- MoPt2-type VPt$_2$, (010) in-plane biaxial strain of -1.5%: PET-OMAD-S (machine-learned potential) V/N 14.0 A^3/atom [experiment: unstrained VPt2 (Immm): volume = 14.39 Å³/atom (diffraction)]
- Sr$_4$SeTe$_2$S in Cmmm: HISS+SOC V/N 33.4 A^3/atom
- Y$_4$Te$_3$SeS$_3$ in C2: DFT (PBEsol) (remark: without LO-TO splitting) highest Γ-point phonon frequency 316 1/cm
- Hf$_2$Zr$_2$P in P$\bar{3}$m1: HSEsol computed band gap E$_g$ 0.00 eV
- Cs$_2$VI$_3$F in Immm, +3% uniaxial deformation along [010]: PET-OMat-S (machine-learned potential) elastic strain energy 3.168 meV/atom, uniaxial stress σ (positive in tension) 0.851 GPa
- Cu$_2$InBTeSe$_3$ in P1: DFT (PBEsol) V/N 21.3 A^3/atom
- Sn$_3$SbO$_4$F$_3$ in R3: r2SCAN meta-GGA (remark: doubtful) CBM effective mass 2.07 mₑ
- orthorhombic LaLuO$_3$, -1% uniaxial deformation along [100]: HSEsol computed direct gap E$_g$,dir 6.235 eV [experiment: unstrained LaLuO3 (perovskite, Pnma): optical gap = 5.6 eV]
- RhCu$_2$ in P$\bar{3}$m1: rSCAN V/N 12.5 A^3/atom
- LaMg6In2 in P4/mmm: DFT (PBEsol) formation energy from the elements -0.19 eV/atom
- Ni2B in I4/mcm, -2% biaxial strain in the (001) plane: HSE06 hybrid DFT (remark: without LO-TO splitting) highest Γ-point phonon frequency 491 1/cm
- Cu$_3$AgSi$_2$Se$_6$ in P1: HSE06 hybrid DFT formation energy from the elements -0.40 eV/atom